Calculated properties

compound	symmetry	case	method	remark	result	observed
Ni6PtCoSi8	Pm	-	GGA-PBEsol	-	cell volume per atom 12.2 Å^3/atom	-
FeNi	Pm-3m	-	MACE-MPA-0 (machine-learned potential)	-	cell volume per atom 11.7 Å^3/atom	FeNi (P4/mmm): volume 11.49 Å³/atom (diffraction)
CuSrTeO6	P-31c	+2.4% biaxial strain in the (0001) plane, other dimensions held	GGA-PBEsol	-	D(E) averaged from about 0.4 eV below to about 0.4 eV above EF 0.515 states/eV per atom; E_strain 12.15 meV atom⁻¹; mean in-plane normal stress in the tension-positive convention 6.062 GPa	-
Zr6Hf2ON	P4/mmm	P4/mmm order with 33% unlike pairs	GGA-PBEsol	-	D(E) averaged from about 0.4 eV below to about 0.4 eV above EF 0.803 states/eV per atom; energy relative to the Fm-3m ordering 4.369 meV atom⁻¹	-
Co4Pt4Ge	I4/mmm	-	r²SCAN	-	frequency of the lowest Γ-point optical mode (negative values denote imaginary frequencies) 76.28 cm-1	-
CrNb3	C2/m	-	GGA-PBEsol	-	bulk elastic modulus 196 GPa	-
YOs3B2	P6/mmm	-	MACE-MPA-0 (machine-learned potential)	-	cell volume per atom 13.5 Å^3/atom	-
MgLa4Ag2Zn	R-3m	-	GGA-PBEsol	-	cell volume per atom 26.9 Å^3/atom	-
In2NiIr2Zr3Mg	Amm2	-	SevenNet-0 (machine-learned potential)	-	frequency of the lowest Γ-point optical mode (negative values denote imaginary frequencies) 59.03 cm-1	-
Pt2Fe4NbTa	P4/mmm	spins ferromagnetic	r²SCAN	-	D(E) averaged from about 0.4 eV below to about 0.4 eV above EF 0.596 states/eV per atom; spin polarization ratio near the Fermi energy -60.43 %; maximum local spin moment 2.185 Bohr magnetons	-
Pd2Ru3Sc6	Immm	-	GGA-PBEsol	-	cell volume per atom 17.6 Å^3/atom	-
CdAsP	C2	-	HSE	-	computed electronic band gap 1.20 eV	-
cesium hexafluorouranate(V) (CsUF6)	R-3	-	SevenNet-0 (machine-learned potential)	-	isotropic shear modulus μ (Hill approximation) 10.15 GPa; isotropic Young's modulus in the Voigt–Reuss–Hill (VRH) scheme 25.43 GPa; single-crystal elastic constant C11 48.84 GPa; single-crystal elastic constant C12 16.90 GPa; single-crystal elastic constant C13 5.91 GPa; single-crystal elastic constant C33 19.31 GPa	-
CuCo	Pm-3m	-	PBEsol+SOC	-	net spin moment 0.72 Bohr magnetons per atom	-
Ni2Ru3Mo	Amm2	-	HSE	doubtful: the k-mesh, or the interpolation on it, may be too coarse	D(E) averaged from about 0.2 eV below to about 0.2 eV above EF 0.702 states/eV per atom	-
Mn2TiS4	Cm	-1.6% biaxial strain in the (001) plane	GGA-PBEsol	-	net spin moment 0.32 Bohr magnetons per atom	-
Ni5Ba6O15	R32	-	r²SCAN	-	computed electronic band gap 0.67 eV	-
Pb2SeBr2	R-3m	-	rev-vdW-DF2	without LO-TO splitting	highest Γ-point phonon frequency 138 cm-1	-
vanadium aluminum carbide (V2AlC)	R-3m	-	r²SCAN	-	cell volume per atom 12.1 Å^3/atom	-
monoclinic aluminum niobate	C2/m	+0.8% uniaxial strain along [010]	PBE0@PBE	-	computed electronic band gap 6.25 eV	-
Ni7Ag2	P-62m	on the lattice of Ni7Cu2	HSE	-	net spin moment 0.63 Bohr magnetons per atom	-
In4Ga3As6Sb	R3m	-	SOGGA11	doubtful: it includes the strain energy of another functional's geometry	formation energy per atom -0.14 eV/atom	-
Hg4ZnTe5	R-3m	-	vdW-DF-C09	-	D(E) averaged from about 0.2 eV below to about 0.2 eV above EF 0.489 states/eV per atom	-
RuHfGe	P-6m2	-	MS-B86bl	-	computed electronic band gap 0.00 eV	-